Computed values

PBEsol+D3 run on wurtzite CdS (P63mc), (11-20) surface, 6.2 Å film finished: ionization energy = 5.99 eV [experiment: CdS (P63mc): ionisation energy 7.26 eV (photoemission)]
r2SCAN run on tetragonal hafnium oxide (HfO₂) (P4₂/nmc, No. 137), (1 0 0) face, t_film = 5.3 Å finished: ionization energy = 4.94 eV
PBE+D3(BJ) run on monoclinic indium gallium selenide (InGa₅Se₆) (Cm, No. 8), 2D sheet, 2 monolayers (remark: doubtful) finished: ionization energy = 5.46 eV
PBE run on PbCdSe2 (Pmn21), (100) surface, 4.0 Å film finished: ionization energy = 5.15 eV
r2SCAN run on CuPN2 (I-42d), (110) surface, 6.2 Å film finished: ionization energy = 5.67 eV
optB88-vdW run on monoclinic Br₃Sb (C2/m, No. 12), 2D sheet, 2 monolayers finished: ionization energy = 6.76 eV
r2SCAN run on monoclinic scandium oxide (Sc₂O₃) (C2/m, No. 12), (1 0 0) face, t_film = 16.9 Å finished: ionization energy = 6.84 eV
PBE run on 4H-CSi(101̄0) (P6₃mc, No. 186), 8.0 Å layer with hydrogen surface passivation finished: ionization energy = 5.02 eV
PBEsol run on molybdenum telluride (MoTe₂), 2D sheet finished: ionization energy = 4.96 eV
revTPSS run on Zr2Se3S (Cm), sheet, 1 layer finished: ionization energy = 5.76 eV
PBE run on open-framework Si (Si24) (Cmcm, No. 63), (0 0 1) face, 19.1 Å layer with hydrogen surface passivation finished: ionization energy = 4.41 eV
PBE run on wurtzite ZnO (P63mc), (11-20) surface, 6.6 Å film finished: ionization energy = 6.12 eV [experiment: ZnO (P63mc): ionisation energy 7.82 eV (photoemission threshold)]
PBEsol run on trigonal aluminum gallium nitride (Al₅GaN₆) (P31m, No. 157), (101̄0) face, t_film = 9.4 Å finished: ionization energy = 5.89 eV
AM05 run on hexagonal perovskite Cl₃CsMg(112̄0), t_film = 11.2 Å finished: ionization energy = 6.55 eV
PBE+D3(BJ) run on monoclinic hafnium zirconium sulfide (Hf₃Zr₂S₁₀) (C2/m, No. 12), 2D sheet, 2 monolayers finished: ionization energy = 6.33 eV
PBE0@PBE run on BC8 C(0 0 1), 8.9 Å layer with hydrogen surface passivation finished: ionization energy = 4.40 eV
LDA run on trigonal AlGaNP(112̄0) (P3m1, No. 156), t_film = 7.1 Å finished: ionization energy = 5.58 eV
PBE run on monoclinic scandium indium aluminum nitride (ScIn₂AlN₄) (Cm, No. 8), (0 1 0) face, t_film = 3.4 Å finished: ionization energy = 4.74 eV
LDA run on monoclinic yttrium gallium aluminum nitride (YGaAl₂N₄) (C2/m, No. 12), (0 1 0) face, t_film = 6.1 Å (remark: doubtful: the cells may differ in a second way, such as a distortion that only some of them made, so their differences needn't come from the stated change) finished: ionization energy = 4.04 eV
HSE06 run on Lu2Si2O7 (C2/m), (110) surface, 10.6 Å film finished: ionization energy = 7.84 eV
PBE0@PBE run on rhombohedral BeCdSSe(112̄0) (R3m, No. 160), t_film = 7.7 Å finished: ionization energy = 7.03 eV
r2SCAN+D3(BJ) run on beta-AsLiSe₂(0 1 0), t_film = 10.8 Å finished: ionization energy = 5.36 eV
r2SCAN run on KNaSe (Pnma), (100) surface, 8.1 Å film finished: ionization energy = 3.57 eV
PBE+D4 run on trigonal barium cadmium antimonide (BaCd₂Sb₂) (P3̄m1, No. 164), (112̄0) face, t_film = 7.3 Å finished: ionization energy = 3.76 eV